DFT results

At the r²SCAN level, Ti4PtGa (I422, #97) (+2.4% isotropic strain within the (110) plane) shows a mean atomic volume of 17 A^3/atom.

According to GGA-PBEsol, Y6FeO12 (R-3, #148) has an electronic DOS in a window of about ±0.4 eV centered on the Fermi energy of 0.476 states/eV per atom and a spin polarisation of the electronic states near the Fermi level of -27.01 %.

According to HSE, MgTi3Ru4 (R-3m) has an electronic DOS in a window of about ±0.2 eV centered on the Fermi energy of 0.458 states/eV per atom.

As measured, SrTiO3 (cubic perovskite, Pm-3m) has a smallest direct gap of 3.75 eV (Γ-Γ). At the GW (G0W0@PBE) level, strontium titanate (SrTiO3) (R3m, #160) shows a calculated smallest direct gap of 3.882 eV.

According to rev-vdW-DF2, CN2OSe2 (P2_12_12_1, #19) (under 4 GPa) (remark: doubtful: the cell isn't fully relaxed) has a mean atomic volume of 15 A^3/atom.

According to GGA-PBEsol, Cu3In2 (P-3m1, #164) has an electronic DOS in a window of about ±0.2 eV centered on the Fermi energy of 0.242 states/eV per atom.

According to r2SCAN+D3(BJ), C7H13Cl2N (P2_12_12_1, #19) (under 1 GPa) (remark: without LO-TO splitting) has a maximum zone-center phonon frequency (no LO-TO splitting) of 3148 cm^-1.

According to PET-MAD-S 1.6+D3(BJ) (machine-learned potential), PbSrSTe (R3m) has a formation energy from the elements of -1.4 eV per atom.

At the r²SCAN level, MgZnSn2P4O16 (C2/m) (+1.5% biaxial strain in the (001) plane) shows an electron band mass of 0.49 mₑ.

At the LDA level, In3BN2P2 (P3m1) (remark: doubtful: it includes the strain energy of another functional's geometry) shows a formation energy from the elements of -0.1 eV per atom.

At the GGA-PBEsol level, NbMoRu2Co2 (Cm) (-0.5% biaxial strain in the (001) plane) shows a mean atomic volume of 13 A^3/atom.

At the LAK level, Y6RuO12 (R-3, #148) shows a calculated energy band gap of 0.0 eV.

According to r²SCAN, UH2O4 (Cmce, #64) (+2% isotropic strain within the (100) plane) has a hole effective mass mh* harmonically averaged over directions of 1.975 mₑ, an E_strained − E_unstrained of 2.484 meV per atom and a direction-averaged in-plane stress σip (positive for tension) of 1.722 GPa.

According to r²SCAN, Zn3PrBi2 (P-3m1, #164) (+3.6% (0001) biaxial strain, out-of-plane dimension fixed) has an electronic DOS in a window of about ±0.2 eV centered on the Fermi energy of 0.905 states/eV per atom, a spin polarisation of the electronic states near the Fermi level of 67.57 % and a largest atomic spin magnetic moment of 2.144 μB.

According to GAM, TaW2S6 (Cm, #8) (ε = +1.6% along [010], all other strain components zero) has an electronic DOS in a window of about ±0.2 eV centered on the Fermi energy of 0.293 states/eV per atom.

Experimentally, MgCl2 (R-3m) has a band gap of 9.2 eV. At the HSE level, alpha-MgCl2 (R-3m) shows a calculated energy band gap of 6.9 eV.

At the PET-OMat-S (machine-learned potential) level, TaRuNiSi3 (R3m) (remark: without LO-TO splitting) shows a maximum zone-center phonon frequency (no LO-TO splitting) of 324 cm^-1.

At the SCAN level, RbIrBiO6 (P312, #149) shows an electronic DOS in a window of about ±0.2 eV centered on the Fermi energy of 0.806 states/eV per atom and a largest atomic spin magnetic moment of 0.000 μB.

According to HSE, Na2LaYSe4 (P2/m, #10) has a calculated energy band gap of 2.8 eV.

In the lab, LiBiO2 (Ibam) shows a volume of 14.51 Å³/atom (diffraction). At the MACE-MPA-0+D3(BJ) (machine-learned potential) level, LiBiO2 (P2_1/m, #11) shows a mean atomic volume of 15 A^3/atom.

At the GGA-PBEsol level, WMn2 (Fd-3m) shows a min. optical phonon freq. at Γ (imag. as negative) of 117.3 cm^-1.

At the rev-vdW-DF2 level, Mo2WVSe5Te3 (Pm) (at 3 GPa) (remark: doubtful: the average over energy may be far from the value at the Fermi level itself, and can even change the other way) shows an electronic DOS in a window of about ±0.4 eV centered on the Fermi energy of 0.416 states/eV per atom.

According to OFR2, CoAu2Sn2 (P3m1) (remark: doubtful: it relaxed to a cell whose proportions differ from the given one's by over 8%) has a formation energy from the elements of 0.0 eV per atom.

According to r²SCAN, InZr4TiN4 (Cm, #8) has an avg. NN distance at the Ti site (4 neighbors) of 2.149 Å.